crystal, symmetry, system, method, remark, result, experimental value
SnSi2O6, Ima2, -, HSE06, -, lowest optical phonon at the zone centre (negative if imaginary) -54.14 cm⁻¹, -
ordered Cs0.5Rb0.5LiS, P4mm, -, r2SCAN, -, static permittivity 8, -
Sn4PdCo, P4/mmm, -, HSE06, without LO-TO splitting, top optical phonon 192 cm-1, -
Si2S3O, C2, -, PET-OMAD-S (machine-learned potential), -, transverse speed of sound in a polycrystal 3.125 km/s; elastic Debye temperature 375.7 K, -
WSSe, R3m, biaxially strained by +1% in the (0001) plane, r2SCAN+D3(BJ), without LO-TO splitting, top optical phonon 420 cm-1, "WSSe (Janus 2H-type monolayer, P3m1): highest zone-centre phonon = 423 cm⁻¹ (monolayer, 10 K, Raman)"
AlAcLi2Se3S, Cm, -, PBEsol, -, static permittivity 13, -
NbZr2C, Cmcm, -, HSEsol, -, volume 16 Å³/atom, -
NiCuPt2Zr8, I4/mmm, -, r2SCAN, -, density 8.809 g/cm³; mean distance to the nearest neighbour 2.861 Å; lattice constant a 4.663 Å; lattice constant c 21.54 Å; mean distance from Cu to its 8 nearest neighbours 2.845 Å; mean distance from Ni to its 8 nearest neighbours 2.845 Å, -
NiGe2, I4/mcm, -, PBEsol, -, "resistivity times mean free path, ρλ (along c) 11.00 10⁻¹⁶ Ω m²", -
PbO, Pnma, "-3% biaxial strain in the (100) plane, other dimensions held", r2SCAN+rVV10, doubtful, "mean in-plane stress, positive in tension -3.136 GPa", -
TiRuNiAl, F-43m, on the lattice of TiFeNiAl, r2SCAN, -, mean distance to the nearest neighbour 2.528 Å; mean distance from the Ru site to its 8 nearest neighbours 2.528 Å, -
La2SnGe, Pm, -, SevenNet-l3i5 (machine-learned potential), -, volume 30 Å³/atom, -
ordered Sc0.2Ga0.8N, I4/m, -, r2SCAN+D3(BJ)-ATM, -, calculated smallest direct gap 2.519 eV, -
PbMgSSe, P-4m2, on the lattice of CdMgSSe, HSE06, -, calculated band gap 0.7 eV, -
IBrCl2, P-1, at 4 GPa, rVV10, -, lowest optical phonon at the zone centre (negative if imaginary) 52.60 cm⁻¹, -
Mo3S2Se3Te, Cm, -, evGW0@PBEsol, -, calculated smallest direct gap 1.554 eV, -
Pd2HfMg, Fm-3m, biaxially strained by +3% in the (111) plane, AM05, -, "density of states within about 0.2 eV of the Fermi level 0.576 states/eV per atom; mean Fermi velocity 5.941 10⁵ m/s; energy relative to the unstrained cell 20.38 meV/atom; mean in-plane stress, positive in tension 6.345 GPa", -
WRu3Si2, P4/mmm, -, WC, -, density of states within about 0.4 eV of the Fermi level 0.425 states/eV per atom, -
BiYNa2O4, P2/m, -, HSE06, -, bulk modulus 83 GPa, -
MgGeO3, P2_1/m, biaxially strained by +2.4% in the (001) plane, mBJ, -, calculated band gap 5.4 eV, "unstrained MgGeO3 (Pbca): optical gap = 5.68 eV (polycrystal, 295 K, diffuse reflectance)"
Bi2O2S, P-3m1, -, PBEsol, -, volume 18 Å³/atom, -
Hf2V2N3, Imm2, -, HSE06, -, calculated band gap 0.0 eV, -
Pb2CdS2Se, P3m1, -, N12, -, hole mass (harmonic mean over directions) 0.495 m_e, -
cubic BAs, F-43m, +2% biaxial strain in the (110) plane, HLE17, -, calculated smallest direct gap 3.374 eV, "unstrained BAs (zinc blende, F-43m): smallest direct gap = 4.12 eV (300 K, spectroscopic ellipsometry)"